{"formula": "NiPdSi2", "sg": "P2_1/m", "case": "(001) plane strained biaxially by +0.75%", "xc": "DFT (PBE)", "cell volume per atom [A^3/atom]": 13.8}
{"formula": "Cd2Cl6Zn", "sg": "C2/m", "case": "+1.6% (010) biaxial strain, out-of-plane dimension fixed", "xc": "PBE+D3(BJ)", "energy difference ΔE with respect to the unstrained lattice [meV atom⁻¹]": 1.526, "direction-averaged in-plane stress σ_ip (positive for tension) [GPa]": 0.773}
{"formula": "AlAsGaSb", "sg": "R3m", "xc": "PBE+D4", "incompressibility [GPa]": 59}
{"formula": "Ca2O6TiZr", "sg": "P4/mmm", "case": "lattice parameters set to Pb2ZrTiO6 values", "xc": "WC", "calculated direct band gap [eV]": 2.415}
{"formula": "GeSi3O8", "sg": "C2/m", "case": "+2% uniaxial strain along [001]", "xc": "hybrid DFT (HSE06)", "calculated direct band gap [eV]": 5.763}
{"formula": "Mg3SeTe3Zn", "sg": "R3m", "xc": "PET-MAD-S 1.6 (machine-learned potential)", "formation energy per atom [eV/atom]": -1.03}
{"formula": "Ni5Ge3", "sg": "C2/c", "case": "at 5 GPa", "xc": "DFT (PBEsol)", "unit-cell edge length a [Å]": 10.60, "lattice parameter b [Å]": 6.602, "length of lattice vector c [Å]": 6.225, "theoretical density [g/cm^3]": 9.081, "mean nearest-neighbor separation [Å]": 2.344, "shortest Ge–neighbor distance in the first coordination shell [Å]": 2.316}
{"formula": "CrGd2O7Sb", "sg": "Imma", "xc": "PBE+U", "cell volume per atom [A^3/atom]": 12.8}
{"formula": "CRu2Te", "sg": "Pmn2_1", "case": "(001) plane strained biaxially by -0.8%", "xc": "DFT (PBE)", "distance from tellurium to the furthest atom in its first coordination sphere [Å]": 3.052, "strain along the (001) plane normal [%]": 1.068}
{"formula": "CoPt2Si6", "sg": "Immm", "xc": "PET-OMat-S (machine-learned potential)", "incompressibility [GPa]": 155}
{"formula": "alpha-quartz germanium(IV) oxide", "case": "(0001) plane strained biaxially by +1%", "xc": "DFT (PBEsol)", "average electron effective mass [m0]": 0.41}
{"formula": "copper indium phosphorus selenide (CuInP2Se6)", "case": "freestanding sheet, uniaxial strain ε_xx = +2%, x ∥ shortest lattice vector", "xc": "DFT (PBEsol)", "energy difference ΔE with respect to the unstrained lattice [meV atom⁻¹]": 1.979, "in-plane uniaxial stress (+ tensile, − compressive) [N/m]": 0.921}
{"formula": "HfTiTe4", "sg": "Cmmm", "xc": "DFT (PBEsol)", "mean density of states in a window of roughly ±0.2 eV centred on E_F [states/eV per atom]": 0.343}
{"formula": "InGaS3", "sg": "R3c", "case": "+3% biaxial strain in the (0001) plane", "xc": "DFT (PBEsol)", "remark": "doubtful: the gap is so narrow that the bands may be crossed or inverted", "calculated direct band gap [eV]": 0.293, "observed": "unstrained InGaS3 (P61): band gap = 2.73 eV (imaging spectroscopic ellipsometry)"}
{"formula": "wurtzite aluminium nitride", "sg": "P6_3mc", "xc": "GW (G0W0 from LDA)", "calculated band gap [eV]": 5.85, "observed": "band gap = 6.2 eV (wurtzite, 300 K, direct)"}
{"formula": "zinc monoxide (ZnO)", "sg": "P4/nmm", "xc": "rev-vdW-DF2", "remark": "doubtful", "mean density of states in a window of roughly ±0.2 eV centred on E_F [states/eV per atom]": 0.054}